First-principles data

With DFT (PBE), we obtain for Nb4S3Se5 (space group P3m1) (+1.5% biaxial strain in the (0001) plane) (remark: doubtful: the average over energy may be far from the value at the Fermi level itself, and can even change the other way) an electronic density of states near the Fermi level (within about 0.4 eV) of 0.720 states/eV per atom.
With DFT (PBE), we obtain for Li2NbBiO6 (space group R3) an a of 5.404 Å, a unit cell dimension c of 14.59 Å, a crystal density of 5.558 g/cm^3 and a mean distance to the closest neighbouring atom of 2.031 Å.
With SevenNet-0+D3(BJ) (machine-learned potential), we obtain for α-Cs3Sb2Cl9 (space group P321) (-1.5% biaxial strain in the (11-20) plane) a volume per atom of 33.0 Å³/atom. Measurements on unstrained Cs3Sb2Cl9 (P321) find a volume of 33.68 Å³/atom (diffraction).
With DFT (PBEsol), we obtain for LaAg2 (space group Imma) (+3% biaxial strain in the (010) plane) a maximum first-shell bond length around lanthanum of 3.469 Å and a perpendicular strain ε_⊥ along the (010) normal of -4.154 %.
Calculations on cubic PbZrO3 (space group Pm-3m) with DFT (PBE) yield a mean distance to the closest neighbouring atom of 2.268 Å, an a of 4.189 Å and an average Zr-site bond length (6 nearest neighbors) of 2.094 Å. As measured, it has a = 4.15 Å (cubic, 573 K).
Calculations on 14H-SiC (space group P3m1) with DFT (PBEsol) yield a volume per atom of 10.3 Å³/atom. When it is measured, the volume is 10.35 Å³/atom (diffraction).
Calculations on InAlS3 (space group R3c) with DFT (PBE) yield an effective mass of electrons of 0.13 m_e.
With PBE+U, we obtain for V6ReO12 (space group R-3) a ΔE_f of -2.39 eV per atom.
With DFT (r2SCAN), we obtain for LaZn2 (space group Imma) (+1.6% biaxial strain in the (001) plane, other dimensions held) a mean distance to the closest neighbouring atom of 2.802 Å, a shortest La–X distance (X in the first shell) of 3.169 Å and a maximum first-shell bond length around lanthanum of 3.924 Å.
With DFT (PBEsol), we obtain for PbTiO3 (space group Amm2) a crystal density of 8.152 g/cm^3, a mean distance to the closest neighbouring atom of 1.988 Å, an a of 3.892 Å, a b-axis length of 5.586 Å, a unit cell dimension c of 5.680 Å and an average Pb-site bond length (12 nearest neighbors) of 2.811 Å. In the lab, PbTiO3 (P4mm) shows a density of 7.78 g/cm³ (ceramic).
With TPSS, we obtain for fcc Au an electronic density of states near the Fermi level (within about 0.2 eV) of 0.283 states/eV per atom, an average Fermi velocity of 13.48 10⁵ m/s, a G_Hill of 26.94 GPa, an E_Hill of 76.66 GPa, a C11 of 184.4 GPa and a C12 of 155.5 GPa. In the lab, it shows a shear modulus of 27 GPa (fcc), a Young's modulus of 80 GPa, a C11 of 192.9 GPa (fcc, single crystal, 298 K, adiabatic) and a C12 of 163.8 GPa (single crystal).
With SCAN, we obtain for C54 TiSi2 (space group Fddd) an electronic density of states near the Fermi level (within about 0.2 eV) of 0.342 states/eV per atom.
Calculations on ordered Ga0.5Al0.5P (space group P3m1) with DFT (PBE) yield a crystal density of 3.157 g/cm^3, a mean distance to the closest neighbouring atom of 2.381 Å, an a of 3.884 Å, a unit cell dimension c of 19.16 Å and an average P-site bond length (4 nearest neighbors) of 2.384 Å.
With DFT (PBE), we obtain for MgZn6O7 (space group Cm) (+1.5% biaxial strain in the (001) plane) a m_h* (harmonic average over directions) of 0.512 m_e, a strain energy of 2.253 meV per atom and a mean in-plane stress σ_∥ (positive = tensile) of 2.048 GPa.
With DFT-LDA, we obtain for Ni2CoPd (space group P4/mmm) an electronic density of states near the Fermi level (within about 0.2 eV) of 1.166 states/eV per atom, an average Fermi velocity of 2.922 10⁵ m/s, a spin polarization near E_F of -64.01 % and a largest local magnetic moment (spin contribution) of 1.777 μ_B.
With DFT-LDA, we obtain for AgCu2Al3 (space group P2/m) an electronic density of states near the Fermi level (within about 0.2 eV) of 0.310 states/eV per atom.